- C1b MnAuSn: DFT (r2SCAN) magnetic moment 1.40 μB per atom [experiment: saturation moment per atom = 1.267 μB (saturation magnetisation)]
- Mn6Co5Ge in #156: DFT (r2SCAN) magnetic moment 1.58 μB per atom
- Sc2RhIn in P4/mmm: DFT (r2SCAN) magnetic moment 0.00 μB per atom
- BiMn2O6 in #162: DFT (r2SCAN) magnetic moment 0.58 μB per atom
- Tm10Pb4C3 in I4/mmm: DFT (r2SCAN) (remark: 4f moments left out) magnetic moment 0.00 μB per atom
- Cs7O2I3 in Cmmm: r2SCAN+rVV10 magnetic moment 0.00 μB per atom
- UNi2Sn2 in #139: DFT (r2SCAN) magnetic moment 0.00 μB per atom
- orthorhombic GeS in Pnma: optB86b-vdW magnetic moment 0.00 μB per atom
- CuMnVO4 in #63: hybrid DFT (HSE06) magnetic moment 0.00 μB per atom
- MnTi2S6 in #12: DFT (r2SCAN) (remark: the magnetic order is undecided) magnetic moment 0.00 μB per atom
- ScPtSi in #62: DFT (r2SCAN) magnetic moment 0.00 μB per atom
- TaNb2Au in #131: DFT (r2SCAN) (remark: the magnetic order is undecided) magnetic moment 0.13 μB per atom
- FeVSbO6 in #102: r2SCAN+U magnetic moment 0.00 μB per atom
- Sr3CaSn4O12 in Pm: hybrid DFT (HSE06) magnetic moment 0.00 μB per atom
- TlBiF4 in #11: PBE0 magnetic moment 0.00 μB per atom
- wurtzite InSb in P63mc: r2SCAN+rVV10 magnetic moment 0.00 μB per atom
- HgZnS2 in #115: HSE06+D3 magnetic moment 0.00 μB per atom
- tribarium silicate in #140: hybrid DFT (HSE06) magnetic moment 0.00 μB per atom
- CsBa2Bi2O7 in #139: DFT (r2SCAN) magnetic moment 0.00 μB per atom
- CaCu4As3 in P4/mmm: DFT (r2SCAN) magnetic moment 0.00 μB per atom
- Y4InN3 in #63: DFT (r2SCAN) (remark: the magnetic order is undecided) magnetic moment 0.07 μB per atom
- KTlPb in #74: DFT (r2SCAN) magnetic moment 0.00 μB per atom
- TaGa in Cmmm: DFT (r2SCAN) magnetic moment 0.00 μB per atom
- BeAl2SiN4 in #121: DFT (r2SCAN) magnetic moment 0.00 μB per atom
- AlGeP in #156: hybrid DFT (HSE06) magnetic moment 0.00 μB per atom
- In3AsS2 in Immm: r2SCAN+rVV10 magnetic moment 0.00 μB per atom
- Pd2PtAg in #166: rev-vdW-DF2 magnetic moment 0.00 μB per atom
- Cu2SeCl in #122: hybrid DFT (HSE06) magnetic moment 0.25 μB per atom
- Zr3C2Bi in #194: r2SCAN+rVV10 magnetic moment 0.00 μB per atom
- suanite (magnesium pyroborate): DFT (r2SCAN) magnetic moment 0.00 μB per atom
- ScNiRhSi3 in #139: DFT (r2SCAN) magnetic moment 0.00 μB per atom
- GaAl2Sb3 in #9: r2SCANh magnetic moment 0.00 μB per atom